Formula  Space group  System  lab value  Method  Calculated width of the largest electronic gap close to E_F [eV]  Calculated HOMO-LUMO energy gap ΔE_HL [eV]  Total magnetization of the cell [Bohr magnetons]
ilmenite-type zinc metastannate  R-3  point defect W_Zn, 1/8 substitution  undoped ZnSnO3 (R-3): band gap = 3.7 eV (powder, optical absorption)  r2SCAN0  2.375  2.216  2